rutile MnO₂ / r2SCAN meta-GGA / calculated Eg (direct): 0.382 eV; vs experiment: band gap = 0.26 eV (powder)
ThPtSn in F-43m / PET-OMat-S (machine-learned potential) / atomic volume: 26.4 Å³ per atom
Sc₂InBN₄ in Cmmm / DFT (PBE) (remark: without LO-TO splitting) / highest Γ-point phonon frequency: 682 cm-1
BaFe₂PbO₆ in P4/mmm, ε_biax = -0.8% in the (001) plane / RPBE / net magnetization: 0.72 Bohr magnetons per atom
ordered Ta₀.₇₅Nb₀.₂₅Co₂ in R3m, magnetic moments reversed on every other (112̄0) plane / DFT (PBEsol) / volumetric mass density: 12.58 g/cm^3 / average nearest-neighbor distance: 2.473 Å
LaSb₅O₁₂ in R3̄m, ε_biax = +1.2% in the (0001) plane / revPBE (remark: doubtful) / directional harmonic mean hole mass ⟨1/mh*⟩⁻¹: 2.626 m₀
ordered Sc₀.₂₅In₀.₅Al₀.₂₅N in P3m1, lattice fixed to that of ScIn₂GaN₄ / r2SCAN meta-GGA / wavenumber of the lowest-lying optical phonon at the Brillouin zone centre (negative if imaginary): 71.98 cm-1
Sr3AsSb in Pm-3m, at 2 GPa / BLYP (remark: doubtful: the gap is so narrow that the bands may be inverted) / directional harmonic mean hole mass ⟨1/mh*⟩⁻¹: 0.077 m₀
ordered Cd₀.₂₅Zn₀.₇₅Se in P4̄3m / PET-MAD-S 1.6 (machine-learned potential) / K0: 57 GPa
CrVTe4 in P-6m2 / DFT-LDA (remark: doubtful: it includes the strain energy of another functional's geometry) / heat of formation: -0.19 eV per atom
BaCdSn2 in Amm2 / DFT-LDA / DOS near EF (about ±0.2 eV): 0.445 states/eV per atom / mean magnitude of the group velocity on the Fermi surface: 5.994 10⁵ m/s
Ba₂SrTi₃O₉ in Cmmm / DFT (PBEsol) / lattice parameter along the a axis: 5.585 Å / cell parameter along the b axis: 16.74 Å / unit cell dimension c: 3.946 Å / volumetric mass density: 5.850 g/cm^3 / average nearest-neighbor distance: 2.131 Å / distance from barium to the closest atom in its first coordination shell: 2.790 Å
HfSn₃O₈ in Pmmm / LAK / directional harmonic mean hole mass ⟨1/mh*⟩⁻¹: 1.574 m₀
ScNbO₄ in P4̄m2 / DFT (PBE) / volumetric mass density: 5.187 g/cm^3 / average nearest-neighbor distance: 2.009 Å / lattice parameter along the a axis: 3.507 Å / unit cell dimension c: 5.255 Å / ⟨d⟩ from the Sc site to its 4 NNs: 2.050 Å
BaF₂ in Fm3̄m, lattice fixed to that of SrF₂ / HSE06@PBE / calculated Eg (direct): 9.670 eV; vs experiment: unstrained BaF2 (fluorite, Fm-3m): smallest direct gap = 11.0 eV (single crystal, Γ15-Γ1 interband transition, above exciton peak, reflection spectra)
Si₂CGe in P3m1, ε_biax = +2% in the (101̄0) plane / DFT-LDA / atomic volume: 15.0 Å³ per atom
HfPbSe₂Te₂, 2D sheet, lattice fixed to that of HfSnSe₂Te₂ / DFT (PBE) / calculated energy gap: 0.00 eV
Na₄TeO₅ in P1̄, at p = 16 GPa / DFT (PBE) (remark: doubtful) / directional harmonic mean hole mass ⟨1/mh*⟩⁻¹: 5.438 m₀
Sc₂Ge₂Se₂S₃ in P3m1, ε_biax = +1% in the (0001) plane / DFT-LDA / strain energy per atom: 1.699 meV/atom / average in-plane normal stress (+ tensile, − compressive): 1.317 GPa
ordered In₀.₅Ga₀.₂₅Al₀.₂₅Sb in Pmm2 / PET-OMat-S (machine-learned potential) / atomic volume: 33.2 Å³ per atom
HfSeTe in P2/m / PBE+D3(BJ) (remark: without LO-TO splitting) / highest Γ-point phonon frequency: 204 cm-1
FePtNi₂ in R3̄m / DFT (PBE) / net magnetization: 1.07 Bohr magnetons per atom
zinc-blende ZnS in F-43m, -2.4% biaxial strain in the (001) plane / Stillinger-Weber (force field) (remark: without LO-TO splitting) / highest Γ-point phonon frequency: 480 cm-1; vs experiment: unstrained ZnS (F-43m): highest zone-centre phonon = 277.5 cm⁻¹ (16 K, Raman scattering)
Ti₃Al₅ in Pmmm, ε_biax = -1.5% in the (001) plane / r2SCAN meta-GGA / atomic volume: 15.5 Å³ per atom
WTiO₄ in Pmn2₁, at p = 2 GPa / r2SCAN meta-GGA / atomic volume: 10.8 Å³ per atom
γ-TiAl / SevenNet-l3i5 (machine-learned potential) / E − E(P6̄m2): -158.2 meV/atom
TiVGe₂Si₂ in C2 / DFT-LDA / DOS near EF (about ±0.2 eV): 0.362 states/eV per atom
IrSi in Pm3̄m / DFT (PBEsol) / DOS near EF (about ±0.2 eV): 1.132 states/eV per atom
ordered Sn₀.₅Ge₀.₅ in Imm2, ε_biax = +1.2% in the (100) plane / DFT (PBEsol) / distance from Ge to its farthest first-shell neighbor: 2.667 Å / (100) out-of-plane strain: -0.995 %
Ba2ZrTiO6 in Pmm2 / GLLB-SC / calculated energy gap: 4.54 eV; vs experiment: Ba2ZrTiO6 (alloy, Pm-3m): band gap = 3.3 eV (diffuse reflectance)
VCr₂Ta₃C₆ in P3 / DFT (PBE) / heat of formation: 0.05 eV per atom
NiBr₂, 2D sheet, +2% in-plane uniaxial strain perpendicular to the shortest lattice vector / HSE06 hybrid DFT / net magnetization: 0.67 Bohr magnetons per atom